Simulation summary

According to r²SCAN+DMFT at 600 K with U = 3.1 eV, Al$_5$TaN$_6$ (C2/m, No. 12) (u: 3.1, double counting: following, bands: r2scan, kelvin: 600) has a relative DMFT spectral weight of the magnetic ions at the poorer gap edge (taken as 0 for no gap or a gap set by a wide band) of 0.00 %.

According to DFT (r2SCAN), sodium octafluoroprotactinate(V) (I4/mmm, No. 139) has an average volume per atom of 13.2 A^3/atom. In the lab, Na3PaF8 (I4/mmm) shows a volume of 13.79 Å³/atom (diffraction).

At the r²SCAN+rVV10 level, Ba2OTe (P4/nmm) shows an average volume per atom of 31.7 A^3/atom. Experimentally, Ba2OTe (P4/nmm) has a volume of 31.49 Å³/atom (200 K, diffraction).

At the r²SCAN+U level, lithium iron silicate (Pmn2$_1$, No. 31) shows a net spin moment of 0.00 μB/atom.

At the DFT (r2SCAN) level, Cu3Se2 (P-421m) shows an average volume per atom of 17.3 A^3/atom. In the lab, it shows a volume of 17.54 Å³/atom (diffraction).

At the DFT (r2SCAN) level, Ba$_2$Ca(PO$_4$)$_2$ (C2/m, No. 12) shows a heat of formation of -3.09 eV atom⁻¹.

At the DFT (r2SCAN) level, BaCa$_2$Cl$_6$ (P$\bar{3}$1m, No. 162) shows an average volume per atom of 31.7 A^3/atom.

According to DFT (r2SCAN), the (114) surface of Fe3Pd13 (P4/mmm) has a surface energy of 1.60 J/m^2.

At the DFT (r2SCAN) level, BiAlS$_2$ (P2/c, No. 13) shows a net spin moment of 0.00 μB/atom.

According to PBEsol+DMFT at 600 K, Sr2BiRuO6 (C2/m) has a relative DMFT spectral weight of the magnetic ions at the poorer gap edge (taken as 0 for no gap or a gap set by a wide band) of 20 %.

According to BEEF-vdW against the same mixture relaxed again, Co$_3$Ga$_2$ (P4/mmm, No. 123) (compare: mixture) has a formation energy from competing phases (BEEF-vdW) of 26 meV atom⁻¹.

At the DFT (r2SCAN) level, the Ti$_4$N(001) surface (C2/m, No. 12) shows an E$_{vac}$ − E$_F$ of 4.59 eV.